First-principles data

Compound  Symmetry  System  Method  Result  observed
Ca3P2 (calcium phosphide)  #194  -  PET-OMat-S+D3(BJ) (machine-learned potential)  heat of formation -1.03 eV atom⁻¹  Ca3P2 (phase not stated): formation enthalpy -506.5 kJ/mol (298 K, relative to white phosphorus)
PbGeSeO6  #149  uniaxially strained by +0.75% along [0001]  N12  theoretical Eg^dir 2.305 eV  -
CaFeRhP2  #119  -  GGA-PBEsol  heat of formation -0.97 eV atom⁻¹  -
C40 NbSi2  P6222  -1.5% biaxial strain in the (10-10) plane  GGA-PBEsol  mean atomic volume 14.0 Å3/atom  unstrained NbSi2 (P6222): volume 14.60 Å³/atom (diffraction)
Mg3Cd3S4Se2  #156  cell parameters taken from Mg3Zn3S4Se2  HSE  average electron effective mass 0.22 m_e  -
HfRh6Au2  #71  -  PET-MAD-S 1.6 (machine-learned potential)  mean atomic volume 15.1 Å3/atom  -
YTi3N4  #194  -  MACE-MPA-0 (machine-learned potential)  heat of formation -1.68 eV atom⁻¹  -
NaInSnTe4  #82  -  GGA-PBEsol  mean atomic volume 36.5 Å3/atom  -